Within LDA+SOC, VNbC (P3m1, #156) is found to have an electronic density of states near the Fermi level (within about 0.2 eV) of 0.624 states/eV per atom and a mean carrier speed at the Fermi energy of 2.304 10⁵ m/s.
Within rVV10, boron nitride (BN) (P-6m2, #187) (started as WC type) is found to have an electronic density of states near the Fermi level (within about 0.2 eV) of 0.225 states/eV per atom, a mean carrier speed at the Fermi energy of 8.446 10⁵ m/s and an energy relative to zinc blende of 2611 meV per atom.
α-titanium (-1.6% biaxial strain in the (0001) plane) was studied in r2SCAN, where its electronic density of states near the Fermi level (within about 0.2 eV) equals 0.894 states/eV per atom, its mean carrier speed at the Fermi energy equals 2.965 10⁵ m/s, its Drude ħω_p (rms average over x, y and z) equals 3.842 eV, its ab-plane unscreened plasma frequency equals 3.726 eV, its bare c-axis plasma frequency ω_p,c equals 4.064 eV and its orientationally averaged ρλ figure of merit equals 12.34 10⁻¹⁶ Ω m². Experimentally, unstrained Ti (P63/mmc) has a plasma energy of 2.52 eV (Drude fit by eye to infrared optical constants).
Within PBE, CsCl-type HfOs is found to have an electronic density of states near the Fermi level (within about 0.2 eV) of 0.139 states/eV per atom.